DFT results

Q: What does HSE give for SnCd4Se4Te [R3m]?
A: The density of states within about 0.2 eV of the Fermi level is 0.107 states/eV per atom.

Q: What does HSE give for ScCo2 [Fd-3m] (remark: doubtful: the cell isn't fully relaxed)?
A: The density of states within about 0.2 eV of the Fermi level is 0.517 states/eV per atom, the spin polarisation near the Fermi level is -8.53 %, the elastic constant C11 is -302.3 GPa, the elastic constant C12 is 342.5 GPa, the elastic constant C44 is -446.4 GPa and the largest spin moment on one atom is 1.848 μB.

Q: What does SCAN give for CoPd [R$\bar{3}$m, #166] (P = 9 GPa)?
A: The density of states within about 0.2 eV of the Fermi level is 0.996 states/eV per atom, the mean Fermi velocity is 3.972 10⁵ m/s, the spin polarisation near the Fermi level is -74.81 % and the largest spin moment on one atom is 2.074 μB.
In experiments on CoPd (alloy, Fm-3m) at ambient pressure, the ordered moment is 2 μB (for Co, neutron diffuse scattering).

Task: estimate the LDA result for Zr$_4$FeNiSb$_2$ [Pm, #6].
Answer: density of states within about 0.2 eV of the Fermi level 0.818 states/eV per atom